Q: What does r2SCAN give for RbKH2S2O6 (space group P1)?
A: The calculated band gap is 5.34 eV.

Task: estimate the PBEsol result for CeCu2Sn2 (space group I4/mmm) (remark: doubtful).
Answer: density of states within about 0.2 eV of the Fermi level 2.578 states/eV per atom

Task: estimate the optB86b-vdW result for the barium tantalum cobalt oxide BaTaCoO6 (space group P312) (parallel spins) (remark: doubtful: the cell isn't fully relaxed).
Answer: volume 14.5 Å³ per atom

Task: estimate the PBEsol result for iron monoaluminide (space group R-3m) (remark: not the ground state).
Answer: density of states within about 0.2 eV of the Fermi level 0.643 states/eV per atom, mean Fermi velocity 4.032 10⁵ m/s, spin polarisation near the Fermi level -38.09 %, largest spin moment on one atom 1.983 μB and energy relative to the Pnma structure 117.0 meV/atom
When FeAl (Pm-3m) is measured, the ordered moment is 0 μB (for Fe).

Q: What does PBEsol give for anti-CdI2-type dititanium monoxide ([1-100] axis strained by -3%, remaining dimensions unchanged)?
A: The calculated band gap is 0.00 eV.

Task: estimate the PBEsol result for BaCa3Rh6Cu2 intermetallic (space group R3m) (using the BaCa3Pt6Cu2 cell parameters).
Answer: density of states within about 0.4 eV of the Fermi level 0.944 states/eV per atom

Q: What does rVV10 give for Ga8Se5S3 (space group P3m1)?
A: The formation energy is -0.62 eV per atom.

Task: estimate the LDA result for UO2F2 (space group R-3m).
Answer: formation energy -3.41 eV per atom
Experiment gives UO2F2 (R-3m) a formation enthalpy of -1653.5 kJ/mol (single crystal, 298.15 K, solution calorimetry).

Task: estimate the SevenNet-l3i5 (machine-learned potential) result for In6AlAs6Bi (space group R3m).
Answer: shear modulus (Hill average) 18.71 GPa, Young's modulus (Hill average) 49.53 GPa, elastic constant C11 72.35 GPa, elastic constant C12 34.01 GPa, elastic constant C13 32.07 GPa and elastic constant C33 81.56 GPa

Task: estimate the optB88-vdW result for LaCdPS (space group R-3m) (shear strain of +1.8% between the [0001] and [1-100] directions).
Answer: hole mass (harmonic mean over directions) 0.710 m_e

Task: estimate the SevenNet-0 (machine-learned potential) result for MnFeCo2Pd4 (space group Pmm2).
Answer: volume 14.0 Å³ per atom

Q: What does r2SCAN give for ZnAsP (space group I212121)?
A: The volume is 19.9 Å³ per atom.